hexaindium heptasulfide (space group P2<sub>1</sub>/m, no. 11) | HSE06+D3 | E<sub>form</sub>: -0.7 eV/atom
barium zinc vanadium oxide Ba<sub>2</sub>ZnV<sub>2</sub>O<sub>8</sub> (space group P2<sub>1</sub>/c, no. 14) | r2SCAN+D3 | E<sub>form</sub>: -2.8 eV/atom
monoclinic gallium sesquiselenide | BLYP | E<sub>form</sub>: -0.6 eV/atom [measured: Ga2Se3 (phase not stated): formation enthalpy = -406 kJ/mol (298 K, emf cell)]
CsHoZnTe3 (space group Cmcm) | optB86b-vdW | E<sub>form</sub>: -1.1 eV/atom
Na<sub>2</sub>ZnGe<sub>2</sub>S<sub>6</sub> (space group Cc, no. 9) | DFT (PBE) (remark: it relaxed far from the starting structure) | E<sub>form</sub>: -0.7 eV/atom
hexagonal lanthanum tribromide | r2SCANh | E<sub>form</sub>: -2.4 eV/atom [measured: formation enthalpy = -907.09 kJ/mol (298 K)]
Cr7C3 (space group Pnma) | OFR2 | E<sub>form</sub>: -0.1 eV/atom [measured: formation enthalpy = -149.2 kJ/mol, or -0.1546 eV/atom (298 K, adiabatic oxygen combustion calorimetry)]
iridarsenite (iridium diarsenide) (space group P2<sub>1</sub>/c, no. 14) | r2SCAN+rVV10 | E<sub>form</sub>: -0.6 eV/atom